DFT results

K3RbAg2Sb2 in Pm was studied in GGA-PBEsol, where its lattice constant a equals 6.580 Å, its lattice constant b equals 6.235 Å, its lattice constant c equals 6.825 Å, its density equals 4.046 g/cm³, its mean distance to the nearest neighbour equals 3.133 Å and its β of the conventional cell equals 104.0 °.
Within r²SCAN, trigonal Sn<sub>5</sub>Si<sub>2</sub>C in #156 (under an applied pressure of 2 GPa) is found to have a lattice constant a of 4.123 Å, a lattice constant c of 13.79 Å, a density of 5.413 g/cm³, a mean distance to the nearest neighbour of 2.393 Å, a shortest distance from C to its first shell of neighbours of 1.888 Å and a longest distance from C to its first shell of neighbours of 1.888 Å.
gamma-TaNO was studied in r²SCAN, where its lattice constant a equals 13.06 Å, its lattice constant b equals 3.857 Å, its lattice constant c equals 6.721 Å, its density equals 8.685 g/cm³, its mean distance to the nearest neighbour equals 1.944 Å and its β of the conventional cell equals 107.7 °. In experiments on it, a = 12.931, b = 3.874, c = 6.698 Å (powder X-ray diffraction, on the paper's own axes).
Within r²SCAN, rhombohedral ordered Ta<sub>1.5</sub>Nb<sub>1.5</sub>Pt in #155 is found to have a lattice constant a of 7.305 Å, a lattice constant c of 8.962 Å, a density of 14.58 g/cm³ and a mean distance to the nearest neighbour of 2.652 Å.
tetragonal ZnAt<sub>2</sub> in #137 was studied in HSE06+D3, where its lattice constant a equals 4.287 Å, its lattice constant c equals 13.24 Å, its density equals 6.625 g/cm³ and its mean distance to the nearest neighbour equals 2.726 Å.
Cd3ZnSe2Te2 in P3m1 was studied in r²SCAN, where its lattice constant a equals 4.403 Å, its lattice constant c equals 14.46 Å, its density equals 5.582 g/cm³ and its mean distance to the nearest neighbour equals 2.660 Å.
monoclinic BiCaSe<sub>3</sub> in #12 was studied in r²SCAN, where its lattice constant a equals 14.78 Å, its lattice constant b equals 5.619 Å, its lattice constant c equals 8.357 Å, its density equals 5.146 g/cm³, its mean distance to the nearest neighbour equals 2.723 Å and its β of the conventional cell equals 115.4 °.
Within r²SCAN+D3(BJ), 2H-SnS2 in P-3m1 (+1.6% uniaxial strain along [11-20]) is found to have a lattice constant a of 3.662 Å, a lattice constant c of 5.916 Å, a density of 4.375 g/cm³, a mean distance to the nearest neighbour of 2.559 Å, a shortest distance from Sn to its first shell of neighbours of 2.559 Å and a longest distance from Sn to its first shell of neighbours of 2.583 Å. Experiment gives unstrained SnS2 (hexagonal, P-3m1) a density of 4.5 g/cm³. Experiment gives unstrained SnS2 (trigonal, P-3m1) a = 3.64, c = 5.87 Å.
cubic VHfF<sub>6</sub> in #225 was studied in r²SCAN, where its lattice constant a equals 8.124 Å, its density equals 4.255 g/cm³ and its mean distance to the nearest neighbour equals 2.008 Å. Experimentally, it has a = 8.042 Å (diffraction).
rhombohedral Ga<sub>3</sub>NiHf<sub>2</sub> in #166 was studied in r²SCAN, where its lattice constant a equals 5.175 Å, its lattice constant c equals 12.18 Å, its density equals 11.01 g/cm³, its mean distance to the nearest neighbour equals 2.655 Å and its mean distance from Hf to its 16 nearest neighbours equals 3.029 Å.
trigonal ordered Ge<sub>0.25</sub>Si<sub>0.75</sub> in #156 (-2.4% equibiaxial strain in (0001)) was studied in r²SCAN, where its lattice constant a equals 3.773 Å, its lattice constant c equals 6.441 Å, its density equals 3.281 g/cm³, its mean distance to the nearest neighbour equals 2.335 Å, its shortest distance from Ge to its first shell of neighbours equals 2.345 Å and its longest distance from Ge to its first shell of neighbours equals 2.403 Å.
Ta3Mo3Al2C4 in P-3m1 was studied in r²SCAN, where its lattice constant a equals 3.074 Å, its lattice constant c equals 18.78 Å, its density equals 10.07 g/cm³ and its mean distance to the nearest neighbour equals 2.258 Å.
Within HSE, cubic Cd<sub>3</sub>BeSe<sub>4</sub> in #215 is found to have a lattice constant a of 5.885 Å, a density of 5.394 g/cm³, a mean distance to the nearest neighbour of 2.418 Å and a mean distance from Se to its nearest neighbour of 2.279 Å.
Within r²SCAN+D3(BJ), 4H-GaSe (ε_[11-20] = -1%, uniaxial) is found to have a lattice constant a of 3.752 Å, a lattice constant c of 32.26 Å, a density of 5.054 g/cm³, a mean distance to the nearest neighbour of 2.439 Å, a shortest distance from Ga to its first shell of neighbours of 2.429 Å and a longest distance from Ga to its first shell of neighbours of 2.456 Å. In experiments on unstrained GaSe (4-layer polytype, P63mc), a = 3.755, c = 31.99 Å (crystal structure determination). In experiments on unstrained GaSe (hexagonal, layered), the density is 5.03 g/cm³.
L12 Fe<sub>3</sub>Ge was studied in GGA-PBEsol, where its lattice constant a equals 3.583 Å, its density equals 8.671 g/cm³, its mean distance to the nearest neighbour equals 2.533 Å and its mean distance from Fe to its 12 nearest neighbours equals 2.533 Å. Measurements on Fe3Ge (Pm-3m) find a = 3.66 Å (cubic L1_2 (ε1)).
Within HSE, rhombohedral ordered Cs<sub>0.5</sub>K<sub>0.5</sub>Br in #166 (under an applied pressure of 2 GPa) is found to have a lattice constant a of 4.722 Å, a lattice constant c of 23.68 Å, a density of 3.615 g/cm³, a mean distance to the nearest neighbour of 3.306 Å, a shortest distance from K to its first shell of neighbours of 3.241 Å and a longest distance from K to its first shell of neighbours of 3.241 Å.
tetragonal ordered Cd<sub>0.5</sub>Zn<sub>0.5</sub>S in #115 was studied in r²SCAN, where its lattice constant a equals 3.957 Å, its lattice constant c equals 5.710 Å, its density equals 4.494 g/cm³, its mean distance to the nearest neighbour equals 2.398 Å, its shortest distance from Zn to its first shell of neighbours equals 2.354 Å and its longest distance from Zn to its first shell of neighbours equals 2.354 Å.
Within GGA-PBEsol, chalcopyrite ZnSiAs<sub>2</sub> (under an applied pressure of 6 GPa) is found to have a lattice constant a of 5.469 Å, a lattice constant c of 10.68 Å, a density of 5.058 g/cm³, a mean distance to the nearest neighbour of 2.336 Å, a shortest distance from As to its first shell of neighbours of 2.322 Å and a longest distance from As to its first shell of neighbours of 2.379 Å. In experiments on ZnSiAs2 (I-42d) at ambient pressure, a = 5.61, c = 10.88 Å. In experiments on ZnSiAs2 (chalcopyrite, I-42d) at ambient pressure, the density is 4.7 g/cm³.
Within r²SCAN, orthorhombic Cu<sub>3</sub>BaO<sub>4</sub> in #65 is found to have a lattice constant a of 5.508 Å, a lattice constant b of 10.97 Å, a lattice constant c of 3.954 Å, a density of 5.446 g/cm³, a mean distance to the nearest neighbour of 2.029 Å and a mean distance from Cu to its 4 nearest neighbours of 1.927 Å. In the lab, Cu3BaO4 (Cmmm) shows a = 5.5, b = 10.98 Å (X-ray diffraction, on the paper's own axes).
Within r²SCAN, tetragonal In<sub>2</sub>Zn<sub>5</sub>S<sub>8</sub> in #119 is found to have a lattice constant a of 7.688 Å, a lattice constant c of 10.97 Å, a density of 4.164 g/cm³, a mean distance to the nearest neighbour of 2.335 Å and a mean distance from Zn to its 4 nearest neighbours of 2.352 Å.
Within r²SCAN, rhombohedral ordered Mg<sub>0.8</sub>Zn<sub>0.2</sub>O in #166 is found to have a lattice constant a of 2.984 Å, a lattice constant c of 36.49 Å, a density of 4.295 g/cm³ and a mean distance to the nearest neighbour of 2.103 Å.
Within r²SCAN, metacinnabar (HgS) is found to have a lattice constant a of 5.928 Å, a density of 7.416 g/cm³, a mean distance to the nearest neighbour of 2.567 Å, a shortest distance from Hg to its first shell of neighbours of 2.567 Å and a longest distance from Hg to its first shell of neighbours of 2.567 Å. In experiments on it, a = 5.852 Å (sphalerite, 298 K) and the density is 7730 kg/m³, or 7.73 g/cm³ (β, 298 K).
Within r²SCAN, monoclinic Sc<sub>2</sub>PS in #12 is found to have a lattice constant a of 6.440 Å, a lattice constant b of 3.721 Å, a lattice constant c of 6.477 Å, a density of 3.468 g/cm³, a mean distance to the nearest neighbour of 2.617 Å and a mean distance from P to its 6 nearest neighbours of 2.600 Å.
Within r²SCAN, ZrTe in P-6m2 is found to have a lattice constant a of 3.807 Å, a lattice constant c of 3.869 Å, a density of 7.485 g/cm³ and a mean distance to the nearest neighbour of 2.928 Å. In experiments on ZrTe (P-6m2), a = 3.763, c = 3.862 Å (diffraction).
Within r²SCAN, rhombohedral ordered InP<sub>0.5</sub>Sb<sub>0.5</sub> in #160 is found to have a lattice constant a of 4.404 Å, a lattice constant c of 43.32 Å, a density of 5.236 g/cm³ and a mean distance to the nearest neighbour of 2.650 Å.
Within r²SCAN, orthorhombic Mg<sub>2</sub>BaSeS<sub>2</sub> in #71 (ε_[001] = +1.5%, uniaxial) is found to have a lattice constant a of 4.123 Å, a lattice constant b of 5.252 Å, a lattice constant c of 13.50 Å, a density of 3.737 g/cm³, a mean distance to the nearest neighbour of 2.668 Å and a shortest distance from S to its first shell of neighbours of 2.507 Å.
rhombohedral ordered Cd<sub>0.4</sub>Hg<sub>0.4</sub>Zn<sub>0.2</sub>S in #160 (+0.75% equibiaxial strain in (0001)) was studied in HSE, where its lattice constant a equals 4.134 Å, its lattice constant c equals 50.22 Å, its density equals 5.709 g/cm³, its mean distance to the nearest neighbour equals 2.498 Å, its shortest distance from S to its first shell of neighbours equals 2.343 Å and its longest distance from S to its first shell of neighbours equals 2.553 Å.
orthorhombic Mg<sub>2</sub>BaO<sub>3</sub> in #71 (under an applied pressure of 2 GPa) was studied in r²SCAN, where its lattice constant a equals 3.576 Å, its lattice constant b equals 4.144 Å, its lattice constant c equals 10.49 Å, its density equals 4.996 g/cm³, its mean distance to the nearest neighbour equals 2.137 Å and its shortest distance from Mg to its first shell of neighbours equals 2.007 Å.
Within r²SCAN+D3(BJ), monoclinic AlGa<sub>2</sub>Te<sub>3</sub> in #12 (ε_[010] = -1.2%, uniaxial) is found to have a lattice constant a of 17.89 Å, a lattice constant b of 4.042 Å, a lattice constant c of 10.63 Å, a density of 4.950 g/cm³, a mean distance to the nearest neighbour of 2.552 Å and a shortest distance from Al to its first shell of neighbours of 2.464 Å.
Within r²SCAN, tetragonal ordered CuIn<sub>0.5</sub>Al<sub>0.5</sub>S<sub>2</sub> in #121 is found to have a lattice constant a of 5.416 Å, a lattice constant c of 10.74 Å, a density of 4.188 g/cm³ and a mean distance to the nearest neighbour of 2.306 Å.
Within r²SCAN, chalcopyrite MgSiP<sub>2</sub> is found to have a lattice constant a of 5.722 Å, a lattice constant c of 10.19 Å, a density of 2.276 g/cm³, a mean distance to the nearest neighbour of 2.326 Å, a shortest distance from Mg to its first shell of neighbours of 2.545 Å and a longest distance from Mg to its first shell of neighbours of 2.545 Å. As measured, MgSiP2 (I-42d) has a = 5.72, c = 10.12 Å (chalcopyrite, 298 K) and a density of 2.29 g/cm³ (chalcopyrite, from lattice constants).
Within GGA-PBEsol, MnAl in P4/mmm (at 5 GPa) is found to have a lattice constant a of 2.921 Å, a lattice constant c of 2.818 Å, a density of 5.660 g/cm³, a mean distance to the nearest neighbour of 2.500 Å, a shortest distance from Al to its first shell of neighbours of 2.500 Å and a longest distance from Al to its first shell of neighbours of 2.500 Å. In experiments on MnAl (τ (L1_0), P4/mmm) at ambient pressure, the density is 5.2 g/cm³. In experiments on MnAl (τ, tetragonally distorted CsCl type, P4/mmm) at ambient pressure, a = 2.77, c = 3.54 Å.